Relaxed structures from a DFT study of Ba on Mo's site in MoSe2 (P63/mmc)

They can include metastable forms and reference structures, such as a clean host or a free molecule. Learned potentials proposed many of the starting structures, and made any amorphous part.

A periodic cell (BaMo37Se76, charge +2), relaxed in r2SCAN+rVV10 with forces of up to 0.10 eV/Å left:
114
Lattice="-11.5687 -8.5875 0 -13.2214 5.725 0 -6.6107 0 -13.0926" pbc="T T T"
Se -18.181 -3.961 -11.723
Se -29.054 -2.287 -11.728
Se -8.915 0.578 -11.726
Se -24.696 -4.786 -11.394
Se -21.397 -4.793 -11.428
Se -14.947 -4.805 -11.427
Se -10.085 -2.06 -11.431
Se -26.203 -1.967 -11.436
Se -23.07 -1.895 -11.385
Se -13.28 -1.949 -11.398
Se -19.877 -1.657 -11.439
Se -16.474 -1.663 -11.423
Se -24.813 0.919 -11.389
Se -11.774 0.891 -11.435
Se -21.498 1.014 -11.388
Se -14.864 0.974 -11.366
Se -18.184 1.055 -11.397
Se -16.342 3.683 -11.428
Se -19.816 3.916 -11.431
Ba -18.152 -6.652 -10.828
Mo -14.66 -6.784 -9.812
Mo -19.83 -3.565 -9.808
Mo -16.524 -3.575 -9.808
Mo -8.444 -1.054 -9.823
Mo -10.096 1.81 -9.817
Mo -17.97 4.674 -9.809
Mo -26.333 -3.851 -9.727
Mo -13.26 -3.851 -9.744
Mo -23.066 -3.816 -9.739
Mo -24.718 -0.964 -9.707
Mo -11.649 -1 -9.734
Mo -21.484 -0.87 -9.703
Mo -14.848 -0.912 -9.695
Mo -18.183 -0.826 -9.728
Mo -23.182 1.874 -9.707
Mo -16.507 1.906 -9.692
Mo -13.23 1.921 -9.695
Mo -19.84 1.982 -9.744
Se -16.42 -7.664 -8.305
Se -18.176 -4.649 -8.308
Se -8.331 0.917 -8.32
Se -21.366 -4.817 -8.174
Se -14.971 -4.824 -8.177
Se -6.599 -1.77 -8.178
Se -26.345 -1.939 -8.053
Se -9.98 -1.94 -8.067
Se -19.827 -1.795 -8.05
Se -16.53 -1.805 -8.052
Se -11.616 0.913 -8.053
Se -11.612 -4.783 -8.049
Se -13.251 -1.97 -8.047
Se -23.078 -1.919 -8.045
Se -21.474 1.031 -8.043
Se -18.217 1.049 -8.042
Se -14.86 0.972 -8.017
Se -16.437 3.805 -8.044
Se -13.121 3.829 -8.044
Se -18.177 -6.678 -4.937
Se -14.869 -6.686 -4.922
Se -11.566 -6.677 -4.891
Se -23.13 -3.807 -4.914
Se -19.827 -3.812 -4.931
Se -16.529 -3.813 -4.934
Se -13.216 -3.82 -4.913
Se -9.922 -3.817 -4.911
Se -21.488 -0.954 -4.912
Se -18.177 -0.95 -4.919
Se -14.872 -0.953 -4.92
Se -11.567 -0.952 -4.918
Se -8.264 -0.949 -4.93
Se -4.955 -0.95 -4.929
Se -19.83 1.916 -4.924
Se -16.526 1.912 -4.919
Se -13.22 1.91 -4.921
Se -9.914 1.908 -4.931
Se -14.874 4.779 -4.911
Mo -21.477 -4.773 -3.27
Mo -18.176 -4.769 -3.274
Mo -14.881 -4.767 -3.273
Mo -8.255 -4.763 -3.267
Mo -19.825 -1.907 -3.265
Mo -16.524 -1.909 -3.267
Mo -13.221 -1.903 -3.263
Mo -9.911 -1.899 -3.265
Mo -6.608 -1.902 -3.27
Mo -18.179 0.959 -3.265
Mo -14.873 0.957 -3.264
Mo -11.565 0.958 -3.266
Mo -8.26 0.959 -3.275
Mo -4.961 0.955 -3.27
Mo -16.53 3.818 -3.263
Mo -13.217 3.814 -3.268
Mo -13.224 -7.632 -3.243
Mo -11.567 -4.767 -3.24
Mo -23.132 -1.906 -3.241
Se -14.893 -6.667 -1.612
Se -11.568 -6.678 -1.569
Se -23.132 -3.836 -1.609
Se -19.825 -3.819 -1.609
Se -16.531 -3.815 -1.609
Se -13.242 -3.809 -1.609
Se -9.897 -3.804 -1.607
Se -6.607 -3.808 -1.604
Se -18.173 -0.952 -1.608
Se -14.876 -0.95 -1.605
Se -4.961 -0.951 -1.606
Se -21.465 -0.94 -1.607
Se -11.566 -0.948 -1.603
Se -8.257 -0.944 -1.611
Se -16.528 1.908 -1.605
Se -13.218 1.908 -1.604
Se -9.91 1.907 -1.611
Se -6.614 1.913 -1.614
Se -14.872 4.754 -1.608

A periodic cell (BaMo37Se76, charge -1, atomic moments summing to 0.9 μB), relaxed in r2SCAN+rVV10:
114
Lattice="-11.5687 -8.5875 0 -13.2214 5.725 0 -6.6107 0 -13.0926" pbc="T T T"
Se -18.196 -4.204 -11.67
Se -29.24 -2.202 -11.674
Se -8.749 0.673 -11.67
Se -26.255 -1.979 -11.467
Se -10.067 -2.031 -11.466
Se -19.873 -1.714 -11.464
Se -16.51 -1.734 -11.463
Se -11.739 0.882 -11.462
Se -16.378 3.699 -11.464
Se -24.716 -4.803 -11.445
Se -21.431 -4.8 -11.431
Se -14.952 -4.82 -11.422
Se -13.288 -1.966 -11.445
Se -23.079 -1.912 -11.439
Se -24.832 0.904 -11.439
Se -14.875 0.949 -11.443
Se -21.512 1.012 -11.441
Se -18.196 1.032 -11.445
Se -19.836 3.893 -11.427
Ba -18.159 -6.686 -10.201
Mo -14.679 -6.799 -9.817
Mo -26.344 -3.868 -9.775
Mo -13.269 -3.865 -9.783
Mo -23.086 -3.829 -9.784
Mo -19.843 -3.604 -9.824
Mo -16.54 -3.606 -9.813
Mo -8.452 -1.063 -9.821
Mo -24.722 -0.988 -9.767
Mo -11.664 -1.019 -9.778
Mo -21.494 -0.873 -9.767
Mo -14.871 -0.921 -9.762
Mo -18.192 -0.848 -9.777
Mo -10.096 1.806 -9.824
Mo -23.206 1.864 -9.768
Mo -16.499 1.878 -9.762
Mo -13.262 1.893 -9.762
Mo -19.851 1.963 -9.785
Mo -17.989 4.66 -9.821
Se -21.405 -4.815 -8.195
Se -14.966 -4.83 -8.193
Se -6.614 -1.809 -8.197
Se -16.274 -7.778 -8.132
Se -11.619 -4.812 -8.105
Se -18.19 -4.498 -8.142
Se -26.323 -1.965 -8.099
Se -13.276 -1.975 -8.102
Se -10.021 -1.982 -8.105
Se -23.081 -1.925 -8.104
Se -19.85 -1.785 -8.107
Se -16.532 -1.794 -8.098
Se -8.495 0.815 -8.148
Se -14.875 0.95 -8.078
Se -11.664 0.894 -8.105
Se -21.499 1.018 -8.104
Se -18.211 1.029 -8.102
Se -16.426 3.756 -8.099
Se -13.141 3.798 -8.1
Se -18.178 -6.678 -4.944
Se -14.866 -6.681 -4.927
Se -11.566 -6.678 -4.904
Se -23.134 -3.81 -4.921
Se -19.835 -3.812 -4.931
Se -16.525 -3.812 -4.934
Se -13.217 -3.819 -4.92
Se -9.921 -3.818 -4.917
Se -21.489 -0.954 -4.918
Se -18.179 -0.952 -4.925
Se -14.871 -0.953 -4.922
Se -11.569 -0.954 -4.924
Se -8.264 -0.957 -4.931
Se -4.957 -0.957 -4.93
Se -19.831 1.912 -4.927
Se -16.527 1.909 -4.922
Se -13.222 1.909 -4.924
Se -9.919 1.911 -4.932
Se -14.873 4.776 -4.919
Mo -13.222 -7.632 -3.251
Mo -21.482 -4.771 -3.268
Mo -18.178 -4.768 -3.277
Mo -14.877 -4.768 -3.271
Mo -8.258 -4.766 -3.267
Mo -19.829 -1.907 -3.266
Mo -16.525 -1.907 -3.267
Mo -13.22 -1.906 -3.263
Mo -9.914 -1.904 -3.265
Mo -6.609 -1.907 -3.267
Mo -18.18 0.957 -3.265
Mo -14.873 0.956 -3.263
Mo -11.568 0.956 -3.266
Mo -8.262 0.956 -3.278
Mo -4.958 0.955 -3.276
Mo -16.527 3.817 -3.264
Mo -13.219 3.815 -3.268
Mo -11.568 -4.768 -3.247
Mo -23.134 -1.907 -3.248
Se -14.887 -6.672 -1.61
Se -11.569 -6.679 -1.581
Se -23.136 -3.829 -1.605
Se -19.828 -3.818 -1.609
Se -16.53 -3.817 -1.61
Se -13.235 -3.812 -1.604
Se -9.904 -3.809 -1.603
Se -6.609 -3.813 -1.603
Se -18.176 -0.953 -1.607
Se -14.876 -0.952 -1.605
Se -11.567 -0.952 -1.603
Se -21.472 -0.945 -1.604
Se -8.259 -0.947 -1.611
Se -4.959 -0.949 -1.608
Se -16.528 1.908 -1.605
Se -13.22 1.91 -1.603
Se -9.911 1.906 -1.612
Se -6.612 1.911 -1.619
Se -14.872 4.761 -1.605

A periodic cell (BaMo37Se76, charge +1, atomic moments summing to 0.9 μB), relaxed in r2SCAN+rVV10:
114
Lattice="-11.5687 -8.5875 0 -13.2214 5.725 0 -6.6107 0 -13.0926" pbc="T T T"
Se -18.191 -4.066 -11.707
Se -29.122 -2.259 -11.715
Se -8.95 0.559 -11.732
Se -19.89 -1.703 -11.45
Se -24.723 -4.804 -11.404
Se -21.424 -4.824 -11.429
Se -14.927 -4.805 -11.447
Se -10.114 -2.087 -11.44
Se -26.229 -1.986 -11.443
Se -13.308 -1.963 -11.413
Se -23.087 -1.921 -11.406
Se -16.506 -1.702 -11.435
Se -24.828 0.89 -11.401
Se -11.816 0.87 -11.44
Se -21.516 0.994 -11.401
Se -18.212 1.031 -11.414
Se -14.9 0.956 -11.388
Se -16.379 3.679 -11.439
Se -19.848 3.916 -11.421
Ba -18.222 -6.719 -10.682
Mo -14.691 -6.775 -9.838
Mo -13.274 -3.866 -9.759
Mo -23.085 -3.834 -9.753
Mo -19.838 -3.603 -9.808
Mo -16.531 -3.625 -9.829
Mo -8.492 -1.081 -9.821
Mo -10.138 1.783 -9.83
Mo -19.86 1.961 -9.756
Mo -17.987 4.675 -9.802
Mo -26.361 -3.871 -9.742
Mo -24.729 -0.998 -9.724
Mo -11.683 -1.028 -9.745
Mo -21.504 -0.898 -9.723
Mo -18.209 -0.852 -9.745
Mo -14.883 -0.926 -9.716
Mo -23.207 1.847 -9.721
Mo -16.537 1.887 -9.713
Mo -13.274 1.898 -9.71
Se -16.423 -7.701 -8.278
Se -18.2 -4.659 -8.286
Se -8.425 0.855 -8.271
Se -21.397 -4.846 -8.184
Se -14.972 -4.836 -8.184
Se -6.63 -1.789 -8.187
Se -11.631 -4.818 -8.065
Se -26.375 -1.955 -8.079
Se -13.289 -1.984 -8.063
Se -10.025 -1.98 -8.073
Se -23.093 -1.942 -8.059
Se -19.85 -1.816 -8.068
Se -16.555 -1.839 -8.076
Se -11.663 0.888 -8.066
Se -21.494 1.004 -8.062
Se -18.238 1.022 -8.059
Se -16.455 3.776 -8.058
Se -13.149 3.811 -8.061
Se -14.9 0.951 -8.033
Se -18.178 -6.678 -4.941
Se -14.868 -6.684 -4.923
Se -11.566 -6.677 -4.893
Se -23.132 -3.808 -4.916
Se -19.829 -3.813 -4.933
Se -16.528 -3.813 -4.935
Se -13.214 -3.82 -4.914
Se -9.923 -3.819 -4.911
Se -21.489 -0.954 -4.912
Se -18.179 -0.952 -4.923
Se -14.871 -0.953 -4.92
Se -11.569 -0.955 -4.918
Se -8.266 -0.953 -4.931
Se -4.955 -0.952 -4.932
Se -19.832 1.915 -4.925
Se -16.527 1.91 -4.92
Se -13.222 1.908 -4.923
Se -9.918 1.907 -4.932
Se -14.874 4.778 -4.915
Mo -21.478 -4.773 -3.271
Mo -18.177 -4.769 -3.276
Mo -14.88 -4.767 -3.273
Mo -8.256 -4.764 -3.265
Mo -19.826 -1.908 -3.266
Mo -16.525 -1.908 -3.268
Mo -13.221 -1.904 -3.261
Mo -9.912 -1.902 -3.263
Mo -6.608 -1.903 -3.27
Mo -18.179 0.958 -3.266
Mo -14.873 0.956 -3.264
Mo -11.567 0.956 -3.265
Mo -8.261 0.957 -3.277
Mo -4.961 0.955 -3.273
Mo -16.529 3.818 -3.265
Mo -13.218 3.813 -3.269
Mo -13.223 -7.633 -3.245
Mo -11.568 -4.768 -3.239
Mo -23.133 -1.907 -3.241
Se -14.893 -6.667 -1.613
Se -11.569 -6.68 -1.569
Se -23.133 -3.837 -1.609
Se -19.826 -3.819 -1.61
Se -16.531 -3.816 -1.61
Se -13.242 -3.81 -1.606
Se -9.899 -3.806 -1.603
Se -6.606 -3.809 -1.604
Se -18.174 -0.953 -1.608
Se -14.878 -0.951 -1.605
Se -21.466 -0.943 -1.605
Se -11.567 -0.949 -1.602
Se -8.257 -0.945 -1.611
Se -4.96 -0.95 -1.608
Se -16.529 1.908 -1.606
Se -13.22 1.909 -1.603
Se -9.911 1.906 -1.612
Se -6.614 1.912 -1.617
Se -14.871 4.754 -1.609

A periodic cell (BaMo37Se76, charge -4), relaxed in r2SCAN+rVV10:
114
Lattice="-11.5687 -8.5875 0 -13.2214 5.725 0 -6.6107 0 -13.0926" pbc="T T T"
Se -18.183 -4.379 -11.627
Se -29.415 -2.1 -11.622
Se -8.6 0.755 -11.626
Se -24.722 -4.797 -11.484
Se -26.32 -1.962 -11.492
Se -13.278 -1.957 -11.485
Se -10.026 -1.99 -11.494
Se -23.08 -1.919 -11.481
Se -19.849 -1.772 -11.494
Se -16.52 -1.787 -11.497
Se -24.831 0.909 -11.48
Se -11.677 0.897 -11.494
Se -21.507 1.01 -11.482
Se -18.19 1.025 -11.484
Se -14.872 0.954 -11.503
Se -16.424 3.752 -11.497
Se -21.421 -4.801 -11.435
Se -14.937 -4.813 -11.434
Se -19.838 3.885 -11.435
Mo -14.707 -6.766 -9.819
Ba -18.186 -6.679 -9.818
Mo -26.357 -3.863 -9.819
Mo -13.264 -3.859 -9.819
Mo -23.082 -3.832 -9.82
Mo -19.847 -3.626 -9.82
Mo -16.515 -3.629 -9.819
Mo -8.423 -1.064 -9.82
Mo -24.727 -1 -9.819
Mo -11.653 -1.009 -9.82
Mo -21.479 -0.875 -9.819
Mo -18.183 -0.858 -9.82
Mo -14.882 -0.91 -9.82
Mo -10.084 1.828 -9.82
Mo -23.211 1.875 -9.819
Mo -16.482 1.894 -9.821
Mo -13.256 1.878 -9.82
Mo -19.848 1.962 -9.82
Mo -18.027 4.665 -9.82
Se -21.421 -4.801 -8.205
Se -14.937 -4.812 -8.204
Se -11.609 -4.816 -8.158
Se -13.278 -1.957 -8.154
Se -23.08 -1.919 -8.158
Se -21.506 1.01 -8.157
Se -18.19 1.026 -8.157
Se -13.153 3.79 -8.155
Se -19.838 3.884 -8.206
Se -26.32 -1.962 -8.147
Se -10.026 -1.989 -8.146
Se -19.848 -1.773 -8.146
Se -16.52 -1.786 -8.143
Se -11.676 0.898 -8.145
Se -14.873 0.954 -8.138
Se -16.424 3.752 -8.143
Se -16.193 -7.826 -8.016
Se -18.182 -4.378 -8.014
Se -8.601 0.755 -8.012
Se -18.178 -6.679 -4.954
Se -14.867 -6.678 -4.936
Se -11.568 -6.679 -4.922
Se -23.137 -3.812 -4.933
Se -19.841 -3.815 -4.937
Se -16.522 -3.815 -4.941
Se -13.218 -3.819 -4.934
Se -9.92 -3.82 -4.93
Se -21.489 -0.956 -4.93
Se -18.182 -0.954 -4.936
Se -14.872 -0.954 -4.933
Se -11.568 -0.957 -4.937
Se -8.261 -0.962 -4.938
Se -4.959 -0.959 -4.939
Se -19.832 1.908 -4.939
Se -16.528 1.909 -4.933
Se -13.222 1.909 -4.936
Se -9.919 1.915 -4.94
Se -14.875 4.775 -4.934
Mo -13.222 -7.633 -3.263
Mo -21.489 -4.769 -3.267
Mo -18.178 -4.768 -3.286
Mo -14.875 -4.769 -3.274
Mo -11.569 -4.771 -3.261
Mo -8.261 -4.77 -3.275
Mo -23.137 -1.909 -3.26
Mo -19.834 -1.909 -3.272
Mo -16.527 -1.911 -3.276
Mo -13.22 -1.91 -3.271
Mo -9.915 -1.909 -3.273
Mo -6.608 -1.912 -3.27
Mo -18.181 0.955 -3.273
Mo -14.873 0.956 -3.273
Mo -11.569 0.954 -3.277
Mo -8.262 0.953 -3.287
Mo -4.957 0.954 -3.283
Mo -16.527 3.818 -3.273
Mo -13.221 3.815 -3.276
Se -14.881 -6.676 -1.611
Se -11.57 -6.68 -1.592
Se -23.142 -3.821 -1.605
Se -19.829 -3.818 -1.612
Se -16.53 -3.818 -1.612
Se -13.227 -3.815 -1.606
Se -9.91 -3.814 -1.608
Se -6.611 -3.818 -1.607
Se -21.48 -0.95 -1.606
Se -18.177 -0.955 -1.613
Se -14.875 -0.953 -1.614
Se -11.568 -0.953 -1.611
Se -8.261 -0.951 -1.616
Se -4.957 -0.951 -1.611
Se -16.527 1.909 -1.613
Se -13.22 1.908 -1.609
Se -9.913 1.904 -1.618
Se -6.612 1.91 -1.625
Se -14.873 4.765 -1.608

A periodic cell (BaMo37Se76, charge -3, atomic moments summing to 0.8 μB), relaxed in r2SCAN+rVV10:
114
Lattice="-11.5687 -8.5875 0 -13.2214 5.725 0 -6.6107 0 -13.0926" pbc="T T T"
Se -18.184 -4.363 -11.588
Se -29.397 -2.105 -11.591
Se -8.617 0.747 -11.596
Se -24.718 -4.796 -11.489
Se -26.3 -1.966 -11.496
Se -13.282 -1.961 -11.488
Se -10.04 -1.999 -11.5
Se -23.074 -1.919 -11.484
Se -19.854 -1.754 -11.499
Se -16.517 -1.766 -11.498
Se -24.835 0.905 -11.485
Se -11.694 0.891 -11.497
Se -21.51 1.016 -11.485
Se -18.196 1.032 -11.487
Se -14.872 0.957 -11.506
Se -16.414 3.744 -11.497
Se -21.42 -4.805 -11.433
Se -14.943 -4.814 -11.433
Se -19.841 3.89 -11.436
Mo -14.695 -6.778 -9.82
Ba -18.184 -6.686 -9.816
Mo -26.349 -3.864 -9.82
Mo -13.265 -3.86 -9.82
Mo -23.084 -3.833 -9.819
Mo -19.842 -3.61 -9.82
Mo -16.525 -3.615 -9.82
Mo -8.438 -1.07 -9.82
Mo -24.72 -0.997 -9.82
Mo -11.66 -1.016 -9.82
Mo -21.484 -0.87 -9.82
Mo -14.875 -0.905 -9.82
Mo -18.188 -0.849 -9.821
Mo -10.092 1.814 -9.819
Mo -23.215 1.871 -9.82
Mo -16.486 1.888 -9.821
Mo -13.263 1.888 -9.82
Mo -19.852 1.965 -9.821
Mo -18.02 4.665 -9.82
Se -21.419 -4.804 -8.206
Se -14.942 -4.814 -8.207
Se -11.613 -4.82 -8.156
Se -13.282 -1.962 -8.153
Se -23.074 -1.918 -8.156
Se -6.619 -1.836 -8.205
Se -21.509 1.016 -8.155
Se -18.196 1.032 -8.155
Se -13.15 3.792 -8.151
Se -18.183 -4.36 -8.051
Se -26.3 -1.966 -8.144
Se -10.04 -2 -8.14
Se -19.853 -1.754 -8.142
Se -16.518 -1.765 -8.142
Se -11.695 0.891 -8.142
Se -14.873 0.956 -8.134
Se -16.414 3.743 -8.143
Se -16.173 -7.832 -8.047
Se -8.618 0.746 -8.04
Se -18.177 -6.677 -4.955
Se -14.862 -6.677 -4.934
Se -11.565 -6.678 -4.916
Se -23.137 -3.809 -4.929
Se -19.839 -3.811 -4.938
Se -16.518 -3.812 -4.941
Se -13.216 -3.819 -4.929
Se -9.92 -3.82 -4.926
Se -21.489 -0.953 -4.926
Se -18.18 -0.953 -4.936
Se -14.869 -0.953 -4.933
Se -11.569 -0.955 -4.935
Se -8.262 -0.963 -4.939
Se -4.957 -0.96 -4.939
Se -19.833 1.908 -4.937
Se -16.526 1.908 -4.933
Se -13.222 1.912 -4.933
Se -9.922 1.915 -4.94
Se -14.872 4.776 -4.93
Mo -13.22 -7.632 -3.26
Mo -21.485 -4.768 -3.271
Mo -18.177 -4.766 -3.287
Mo -14.872 -4.768 -3.273
Mo -11.567 -4.768 -3.256
Mo -8.259 -4.768 -3.27
Mo -23.134 -1.907 -3.256
Mo -19.83 -1.906 -3.272
Mo -16.524 -1.907 -3.276
Mo -13.219 -1.907 -3.27
Mo -9.914 -1.907 -3.273
Mo -6.608 -1.91 -3.273
Mo -18.179 0.955 -3.274
Mo -14.872 0.957 -3.272
Mo -11.569 0.956 -3.275
Mo -8.262 0.955 -3.289
Mo -4.956 0.955 -3.286
Mo -16.525 3.817 -3.273
Mo -13.219 3.818 -3.272
Se -14.884 -6.677 -1.612
Se -11.568 -6.679 -1.59
Se -23.136 -3.823 -1.604
Se -19.826 -3.818 -1.615
Se -16.529 -3.817 -1.616
Se -13.228 -3.812 -1.604
Se -9.908 -3.81 -1.605
Se -6.609 -3.816 -1.608
Se -18.175 -0.954 -1.613
Se -14.875 -0.952 -1.613
Se -11.567 -0.951 -1.61
Se -21.475 -0.949 -1.604
Se -8.259 -0.948 -1.619
Se -4.958 -0.949 -1.615
Se -16.527 1.908 -1.613
Se -13.22 1.91 -1.609
Se -9.911 1.905 -1.62
Se -6.611 1.911 -1.63
Se -14.874 4.765 -1.607

A periodic cell (BaMo17Se36, charge +2), relaxed in HSE06 with forces of up to 0.13 eV/Å left:
54
Lattice="9.916 0 0 4.958 8.5875 0 0 0 13.0926" pbc="T T T"
Se 7.754 0.661 1.406
Se 8.368 6.751 1.416
Se 2.28 0.463 1.455
Se 9.797 4.608 1.472
Se 5.001 0.946 1.616
Se 11.579 6.723 1.622
Se 3.185 3.746 1.735
Se 6.583 3.8 1.716
Se 4.929 6.655 1.717
Ba 10.013 1.96 2.432
Mo 6.523 1.85 3.331
Mo 8.143 4.979 3.331
Mo 6.73 7.424 3.325
Mo 9.921 7.638 3.329
Mo 13.133 7.58 3.327
Mo 3.448 1.771 3.367
Mo 4.912 4.735 3.351
Mo 11.519 4.96 3.366
Se 8.283 0.961 4.82
Se 1.749 0.844 4.858
Se 9.868 3.956 4.864
Se 5.009 0.915 5.048
Se 3.21 3.763 4.958
Se 6.627 3.8 4.955
Se 4.955 6.692 4.951
Se 11.56 6.742 5.044
Se 8.305 6.705 5.088
Se 3.299 1.903 8.174
Se 6.617 1.902 8.175
Se 9.915 1.908 8.185
Se 4.95 4.764 8.164
Se 8.267 4.763 8.174
Se 11.561 4.766 8.174
Se 6.608 7.642 8.177
Se 9.92 7.638 8.179
Se 13.219 7.641 8.175
Mo 1.654 0.96 9.82
Mo 4.963 0.963 9.807
Mo 8.269 0.958 9.82
Mo 3.309 3.818 9.804
Mo 6.607 3.819 9.799
Mo 9.919 3.82 9.817
Mo 4.96 6.675 9.798
Mo 8.267 6.68 9.801
Mo 11.575 6.68 9.805
Se 3.311 1.913 11.442
Se 6.604 1.917 11.44
Se 4.956 4.767 11.44
Se 8.249 4.771 11.433
Se 11.575 4.772 11.441
Se 6.604 7.618 11.432
Se 9.918 7.631 11.434
Se 13.227 7.62 11.438
Se 9.917 1.909 11.465

A periodic cell (BaMo17Se36, charge +1, net moment 1 μB), relaxed in HSE06:
54
Lattice="9.916 0 0 4.958 8.5875 0 0 0 13.0926" pbc="T T T"
Se 7.675 0.613 1.42
Se 2.225 0.655 1.446
Se 9.95 4.474 1.461
Se 4.959 0.929 1.601
Se 8.306 6.706 1.647
Se 11.541 6.705 1.597
Se 3.277 3.799 1.717
Se 6.65 3.784 1.748
Se 4.949 6.721 1.751
Ba 9.883 1.893 2.579
Mo 8.269 4.912 3.336
Mo 6.735 7.567 3.331
Mo 9.927 7.64 3.344
Mo 6.447 1.824 3.365
Mo 3.448 1.859 3.36
Mo 4.936 4.748 3.363
Mo 11.605 4.918 3.357
Mo 13.067 7.53 3.359
Se 1.742 0.901 4.904
Se 8.146 0.883 4.911
Se 9.919 3.932 4.912
Se 4.965 6.726 4.948
Se 3.269 3.795 4.981
Se 6.661 3.796 4.952
Se 8.298 6.701 5.038
Se 4.942 0.921 5.081
Se 11.532 6.683 5.079
Se 3.302 1.906 8.181
Se 6.615 1.905 8.178
Se 9.917 1.909 8.187
Se 4.959 4.771 8.168
Se 8.268 4.768 8.178
Se 11.564 4.768 8.18
Se 6.611 7.64 8.18
Se 9.918 7.636 8.181
Se 13.221 7.639 8.178
Mo 1.656 0.96 9.823
Mo 4.964 0.96 9.812
Mo 8.27 0.96 9.82
Mo 3.315 3.823 9.808
Mo 6.612 3.822 9.806
Mo 9.921 3.821 9.822
Mo 4.963 6.679 9.806
Mo 8.268 6.683 9.81
Mo 11.574 6.683 9.811
Se 3.313 1.916 11.444
Se 6.607 1.917 11.444
Se 4.96 4.771 11.447
Se 8.252 4.774 11.444
Se 11.58 4.774 11.443
Se 6.608 7.622 11.444
Se 9.916 7.632 11.446
Se 13.226 7.624 11.442
Se 9.915 1.909 11.465

A periodic cell (BaMo17Se36), relaxed in HSE06 with forces of up to 0.11 eV/Å left:
54
Lattice="9.916 0 0 4.958 8.5875 0 0 0 13.0926" pbc="T T T"
Se 2.186 0.684 1.427
Se 7.744 0.665 1.401
Se 9.945 4.402 1.438
Se 4.977 0.935 1.601
Se 8.328 6.709 1.645
Se 11.551 6.707 1.621
Se 3.269 3.798 1.719
Se 6.661 3.803 1.736
Se 4.962 6.733 1.742
Ba 9.911 1.894 2.744
Mo 6.453 1.841 3.348
Mo 3.481 1.86 3.344
Mo 4.947 4.757 3.345
Mo 8.278 4.931 3.316
Mo 11.604 4.93 3.34
Mo 13.073 7.547 3.343
Mo 6.768 7.563 3.31
Mo 9.938 7.653 3.338
Se 1.814 0.872 4.929
Se 8.112 0.868 4.942
Se 6.67 3.809 4.928
Se 9.924 3.981 4.94
Se 4.979 6.736 4.921
Se 3.275 3.801 4.953
Se 8.316 6.706 5.031
Se 4.961 0.935 5.078
Se 11.542 6.688 5.063
Se 3.316 1.915 8.179
Se 6.626 1.914 8.177
Se 9.93 1.917 8.182
Se 4.971 4.779 8.166
Se 8.279 4.777 8.177
Se 11.578 4.776 8.178
Se 6.623 7.646 8.178
Se 9.931 7.644 8.18
Se 13.234 7.645 8.175
Mo 1.669 0.967 9.82
Mo 4.977 0.968 9.813
Mo 8.283 0.967 9.817
Mo 3.327 3.83 9.807
Mo 6.623 3.831 9.806
Mo 9.934 3.828 9.819
Mo 4.975 6.686 9.806
Mo 8.28 6.691 9.81
Mo 11.587 6.69 9.811
Se 3.324 1.923 11.446
Se 6.621 1.924 11.444
Se 4.972 4.779 11.449
Se 8.266 4.78 11.444
Se 11.592 4.78 11.444
Se 6.62 7.631 11.444
Se 9.93 7.639 11.448
Se 13.239 7.633 11.443
Se 9.928 1.917 11.461

A periodic cell (BaMo17Se36, charge -1, net moment 1 μB), relaxed in HSE06 with forces of up to 0.13 eV/Å left:
54
Lattice="9.916 0 0 4.958 8.5875 0 0 0 13.0926" pbc="T T T"
Se 2.106 0.709 1.417
Se 7.859 0.722 1.423
Se 9.933 4.338 1.419
Se 4.981 0.934 1.592
Se 11.554 6.719 1.607
Se 3.247 3.786 1.703
Se 6.648 3.804 1.708
Se 4.96 6.705 1.713
Se 8.315 6.711 1.652
Ba 9.942 1.923 2.948
Mo 3.461 1.83 3.32
Mo 6.485 1.835 3.313
Mo 4.937 4.746 3.312
Mo 8.277 4.897 3.299
Mo 11.575 4.935 3.317
Mo 6.728 7.576 3.297
Mo 13.095 7.566 3.311
Mo 9.945 7.661 3.317
Se 3.261 3.795 4.92
Se 6.653 3.808 4.903
Se 4.968 6.707 4.901
Se 1.869 0.842 5.003
Se 4.988 0.936 5.043
Se 8.1 0.857 4.996
Se 9.931 4.065 5.01
Se 8.303 6.703 4.98
Se 11.561 6.717 5.03
Se 3.318 1.915 8.18
Se 6.626 1.915 8.18
Se 9.93 1.917 8.181
Se 4.971 4.779 8.168
Se 8.276 4.777 8.18
Se 11.58 4.779 8.179
Se 6.622 7.642 8.18
Se 9.927 7.641 8.182
Se 13.235 7.644 8.178
Mo 1.67 0.965 9.82
Mo 4.976 0.966 9.816
Mo 8.283 0.967 9.82
Mo 3.326 3.83 9.811
Mo 6.622 3.829 9.812
Mo 9.933 3.829 9.82
Mo 4.974 6.685 9.812
Mo 8.278 6.689 9.816
Mo 11.586 6.691 9.815
Se 3.323 1.921 11.45
Se 8.267 4.778 11.449
Se 11.591 4.78 11.448
Se 6.618 7.633 11.45
Se 13.237 7.636 11.45
Se 6.622 1.921 11.451
Se 9.93 1.917 11.461
Se 4.971 4.778 11.456
Se 9.928 7.638 11.453
